Computed values

| Formula | Space group | Case | Theory | Remark | Computed band gap [eV] | measured |
|---|---|---|---|---|---|---|
| Fe2Se3O9 | P6_3/m | [0001] axis strained uniaxially by +3% | HSEsol | not the ground state | 2.83 | - |
| NbTaCrC3 | Amm2 | magnetic ordering: ferromagnetic | RPBE | - | 0.00 | - |
| TiOF2 | P4/mmm | - | HSE06 | - | 3.82 | TiOF2 (cubic, Pm-3m): band gap 2.97 eV (powder, UV-Vis diffuse reflectance) |
| ordered W0.75Mo0.25S1.75Se0.25 | P3m1 | - | PBE+D3(BJ) | - | 0.78 | - |
| WSSe | - | isolated sheet | PBE | - | 1.67 | - |
| PdPtTi2Si4 | Pm | at 10 GPa | WC | - | 0.00 | - |
| Al2Ga4PAs5 | Cm | (100) in-plane biaxial strain of +3%, no out-of-plane cell relaxation | PBEsol | - | 0.44 | - |
| tetragonal strontium stannate | I4/mcm | uniaxial [001] strain of +2.25%, laterally clamped | AM05 | - | 1.50 | unstrained SrSnO3 (perovskite, Pnma): optical gap 4.06 eV |
| Al4InBN6 | P3m1 | - | LDA | - | 1.23 | - |
| GaMnSe2I | P2/m | - | HSE06 | - | 1.22 | - |
| BeCd2S2Se | Imm2 | - | GLLB-SC | - | 2.33 | - |
| LuH3O3 | P6_3 | under biaxial strain of -3% in the (11-20) plane | PBE | - | 4.42 | - |